Calculated properties

We ran HISS+SOC on Ca2Pt2Ga in Immm and found that its average volume per atom is 21.2 Å3/atom.
When SnCu2SiP4 in Fmm2 is calculated with DFT (LDA), the D(E) averaged from about 0.4 eV below to about 0.4 eV above EF is 0.383 states/eV per atom.
When OsLiCsO4 in I-4 is calculated with BLYP, the average volume per atom is 23.3 Å3/atom.
In the lab, unstrained InBO3 (calcite type, R-3c) shows a band gap of 5.3 eV (powder). When calcite-type InBO3 in R-3c (ε_[1-100] = +1%, uniaxial) is calculated with DFT (PBEsol), the theoretical bandgap is 2.87 eV.
When Ni3CoRu6 in P4mm is calculated with PBEsol+DMFT, the maximum PM-phase persistent d-shell moment is 0.523 μB, the maximum instantaneous local moment of a d shell is 1.584 μB and the mass enhancement m*/m is 1.454.
We ran DFT (PBEsol) on SrSi4O9 in P-6c2 and found that its lowest optical phonon frequency at Γ (imaginary shown as negative) is 73.13 1/cm, its ⟨ε∞⟩ is 2.851, its isotropically averaged refractive index n(λ → ∞) is 1.688 and its birefringence (ne − no) is -0.014.
When SnZrPb2O6 in Pmm2 is calculated with TASK, the harmonic average of the effective mass of holes over crystal directions is 1.089 m_0.
We ran DFT (r2SCAN) on AlAuSe2 in I-42d (remark: without LO-TO splitting) and found that its maximum zone-center phonon frequency (no LO-TO splitting) is 351 1/cm.
When Ga2InAu2 in P6_3/mmc (ε_[0001] = +1%, uniaxial) is calculated with rev-vdW-DF2, the average volume per atom is 20.8 Å3/atom.
We ran GFN1-xTB (tight binding) on GaB3N3P in Amm2 (remark: doubtful: it relaxed to a cell whose proportions differ from the given one's by over 8%; without LO-TO splitting) and found that its maximum zone-center phonon frequency (no LO-TO splitting) is 1779 1/cm.
In the lab, CF4 (C2/c) at ambient pressure shows a volume of 13.28 Å³/atom (diffraction). When alpha-CF4 in C2/c (at 1.5 GPa) is calculated with HSE06+D3, the average volume per atom is 11.7 Å3/atom.
We ran TM on Zn3SSe2 in P3m1 and found that its conduction-band effective mass is 0.14 m_0.
We ran DFT (PBEsol) on MgFeMnV in F-43m (remark: doubtful) and found that its C12 is 106.4 GPa, its C44 is 72.56 GPa, its maximum spin magnetic moment on a single atom is 1.899 μB, its νH is 0.302, its polycrystalline longitudinal sound velocity is 6.139 km/s and its shear sound speed (polycrystalline) is 3.272 km/s.
We ran DFT (PBEsol) on Ni5AgSe in P4/mmm (on the lattice of Pd5AgSe) and found that its D(E) averaged from about 0.2 eV below to about 0.2 eV above EF is 1.649 states/eV per atom.
When CsIrF6 in R-3m (+0.75% uniaxial strain along [0001]) is calculated with DFT (PBEsol), the average volume per atom is 18.4 Å3/atom.
We ran DFT (PBEsol) on Li2BaGeS4 in I-4 and found that its total energy with respect to the I-42m-ordered phase is 184.9 meV atom⁻¹.